First-principles data

trigonal TlMgO₆I (P312), under 12 GPa
functional: r2SCAN
remark: without LO-TO splitting
maximum zone-center phonon frequency (no LO-TO splitting): 768 cm^-1

tetragonal Ba₂P (I4/mmm)
functional: PET-MAD-S 1.6 (machine-learned potential)
V/N: 35.3 Å³ per atom

LaYRu2Si2 (P4mm)
functional: rev-vdW-DF2
ΔHf: -0.74 eV atom⁻¹

trigonal ordered Mg₀.₂₅Zn₀.₇₅Se₀.₅Te₀.₅ (P3m1), in the unit cell of CdZn₃Se₂Te₂
functional: GW (G₀W₀@HSE06)
calculated electronic band gap: 1.90 eV

rhombohedral Pb₃HgSe₃Te (R3m)
functional: PBEsol
minimum optical phonon frequency ω_min at the Γ point (imaginary modes negative): 31.06 cm^-1

tetragonal KCl₂ (I4/mmm)
functional: r2SCAN
remark: without LO-TO splitting
maximum zone-center phonon frequency (no LO-TO splitting): 379 cm^-1

tetragonal Au₂RuY₃ (P4/mmm)
functional: r2SCAN+rVV10
ΔHf: -0.76 eV atom⁻¹

orthorhombic AgAuCa (Imma)
functional: r2SCAN+rVV10
ΔHf: -0.46 eV atom⁻¹

CaLaMg4As4 (C2/m)
functional: r2SCAN
density: 4.033 g/cm³
avg. NN distance rNN: 2.732 Å
cell parameter a: 16.22 Å
cell parameter along the b axis: 4.365 Å
c-axis lattice parameter: 7.561 Å
∠(a, c) of the conventional cell: 117.6 deg

rhombohedral Al₂ZnGeO₆ (R3), in the unit cell of ZnAl₂SnO₆
functional: PBEsol
minimum optical phonon frequency ω_min at the Γ point (imaginary modes negative): 102.0 cm^-1
one-third of the trace of the high-frequency dielectric tensor: 4.030
direction-averaged n(0): 2.007
extraordinary minus ordinary refractive index: -0.045

beta-Ga2O3 (C2/m), -2% uniaxial strain along [010]
functional: r2SCAN
remark: without LO-TO splitting
maximum zone-center phonon frequency (no LO-TO splitting): 767 cm^-1
experiment: unstrained Ga2O3 (monoclinic beta, C2/m): highest zone-centre phonon 766.9 cm⁻¹ (single crystal, 293 K, polarized micro-Raman)

tetragonal IrLaCa (I4mm)
functional: rMS-RPBEl
ΔHf: -0.33 eV atom⁻¹

orthorhombic SnGa₂Sr₃Si (Imm2)
functional: r2SCAN
remark: without LO-TO splitting
maximum zone-center phonon frequency (no LO-TO splitting): 267 cm^-1

rhombohedral PtNiH₆ (R-3)
functional: BLYP
near-Fermi-level density of states (DOS, window half-width ≈ 0.2 eV): 0.153 states/eV per atom

Mg2HgN2 (C2/m)
functional: r2SCAN+rVV10
remark: doubtful
harmonic mean of the directional hole effective masses: 1.348 m0

trigonal PdTeSe (P3m1)
functional: MS0
near-Fermi-level density of states (DOS, window half-width ≈ 0.2 eV): 0.400 states/eV per atom
mean Fermi speed: 6.205 10⁵ m/s